Calculated properties

Formula; Space group; observed; Method; Average volume per atom [Å^3/atom]
V2NbTa2C5; I4/mmm; -; PBEsol; 10
orthorhombic Co5NiGa6; Cmmm; -; PBEsol; 12
tetragonal MgNiSi; P4/nmm; -; r2SCAN; 15
Sn6Si3Ge; Cm; -; PBEsol; 28
orthorhombic Hf2SnN4; Cmcm; -; r2SCAN; 12
monoclinic Zr6AlGa2N3; C2/m; -; HSE06; 16
rhombohedral SrPbPt2F12; R-3m; -; HSE06; 14
tetragonal Ti2CrRh; P4/mmm; -; r²SCAN+rVV10; 14
tetragonal Zr2Sn2FeCo; P42_12; -; PBEsol; 17
monoclinic Ag4TeSe3S2; Cm; -; SG4; 23
monoclinic K3Ag2AuAs2; C2/m; -; r2SCAN; 28
rhombohedral Mg2NiPdO6; R3; -; HSE06; 10
inverse Heusler Mn2CoGe; F-43m; -; MACE-MPA-0 (machine-learned potential); 12
monoclinic Ba4Zn2Bi3Sb; Cm; -; r2SCAN; 38
trigonal PtAu2; P-3m1; -; PBEsol; 16
rhombohedral Sr3CaHf4Sb8; R-3m; -; PET-OMat-S (machine-learned potential); 30
monoclinic ZrIBr; Cm; -; PET-OMat-S+D3(BJ) (machine-learned potential); 29
monoclinic LiTiSi2O6; C2/c; -; HSE06; 11
Mg2SeTe; R-3m; -; LDA; 23
monoclinic Hf3CdHg2Ga6; C2/m; -; r2SCAN; 18
Ag3CuIn3; P63/mmc; -; PBEsol; 19
tetragonal Ba2Ag4SnAs3; P-4m2; -; r2SCAN; 24
AlN; P42/mnm; AlN (P63mc): volume 10.43 Å³/atom (diffraction); PBEsol; 11
Ir12CoRu2; I4/m; -; PBEsol; 14